compound  symmetry  case  theory  remark  result  observed
NbRb2Br2I4  C2/m, #12  +1.5% [100] uniaxial strain  DFT (PBEsol)  -  volume 37 Å³ per atom  -
Cr3Co  Pm-3n  +0.8% uniaxial strain along [001]  r2SCAN meta-GGA  doubtful  orbital moment of the most magnetic element 0.063 μB; energy relative to the unstrained cell 0.999 meV/atom; uniaxial stress, positive in tension 3.545 GPa  -
C8H12S4  P-1, #2  -  r2SCAN+D3(BJ)  -  hole mass (harmonic mean over directions) 2.010 m_e  -
Ni4Pt4MnFe  P4mm, #99  -  r2SCAN meta-GGA  not the ground state  volume 13 Å³ per atom  -
PdUSb2  P4/nmm, #129  -  HSE06 hybrid DFT  -  density of states within about 0.4 eV of the Fermi level 0.440 states/eV per atom; largest spin moment on one atom 2.019 μB  -
Sn2Si3  Imma, #74  -  r2SCAN meta-GGA  -  density 4.188 g/cm³; mean distance to the nearest neighbour 2.487 Å; lattice constant a 4.128 Å; lattice constant b 4.160 Å; lattice constant c 29.71 Å; mean distance from the Sn site to its 4 nearest neighbours 2.626 Å  -
calcium orthostannate  Pbam, #55  ε_biax = -1.5% in the (001) plane  rigid-ion Morse (force field)  -  volume 13 Å³ per atom  unstrained Ca2SnO4 (Pbam): volume = 13.02 Å³/atom (diffraction)
Hf4MnRh3  P4/mmm  +2.4% uniaxial strain along [110]  PET-OMAD-S (machine-learned potential)  -  energy relative to the unstrained cell 4.646 meV/atom; uniaxial stress, positive in tension 3.871 GPa  -
Co6NiTi  P4/mmm, #123  ordering with P4/mmm symmetry, 67% of pairs unlike  DFT (PBEsol)  -  net magnetic moment 1.0 μB per atom  -
Ni6CrY  P4/mmm, #123  -  DFT (PBEsol)  -  density 8.459 g/cm³; mean distance to the nearest neighbour 2.471 Å; lattice constant a 3.655 Å; lattice constant c 7.247 Å; mean distance from the Ni site to its 12 nearest neighbours 2.580 Å  -
Ir5Cr  Cmmm, #65  spin-parallel state  WC  -  net magnetic moment 0.1 μB per atom  -
HfSTe  P2_1/m, #11  -  r2SCAN+rVV10  -  shortest distance from Hf to another atom 2.525 Å  -